| Compound | Space group | Case | experimental value | Theory | Remark | Volume [Å³ per atom] |
|---|---|---|---|---|---|---|
| ordered Cd₀.₃₇₅Mg₀.₆₂₅S | P3m1, trigonal | - | - | PET-MAD-S 1.6 (machine-learned potential) | - | 23.7 |
| rutile (titanium(IV) oxide) | - | - | volume = 10.41 Å³/atom (diffraction) | PET-OMat-S+D3(BJ) (machine-learned potential) | - | 10.5 |
| FeSb3 | Im-3 | -2.4% uniaxial strain along [111] | - | PBE | - | 24.0 |
| Cr₃MnO₈Sr₂ | P2₁, monoclinic | - | - | PBE+U | - | 14.3 |
| W4MoN5 | P-6m2 | - | - | PBEsol | - | 10.1 |
| B2 rhodium aluminide | - | - | - | LDA | - | 12.8 |
| wurtzite indium monoarsenide | - | - | InAs (F-43m): volume = 27.79 Å³/atom (diffraction) | PBE+D3 | - | 29.1 |
| Be₂S₄SeZn₃ | R3m, rhombohedral | +1.6% [112̄0] uniaxial strain | - | PBEsol | - | 17.9 |
| NiO₆Ti₂Zn | R3, rhombohedral | -1% [11̄00] uniaxial strain | - | PBEsol | - | 10.0 |
| LuO₃Sb | R3̄, rhombohedral | - | - | MACE-MPA-0 (machine-learned potential) | - | 16.4 |
| MnNNb | I4₁md, tetragonal | - | - | PET-OMat-S (machine-learned potential) | doubtful: it relaxed to a cell whose proportions differ from the given one's by over 8% | 12.6 |
| Cr₃N₄Ta₃ | P4mm, tetragonal | - | - | PBE | doubtful | 10.7 |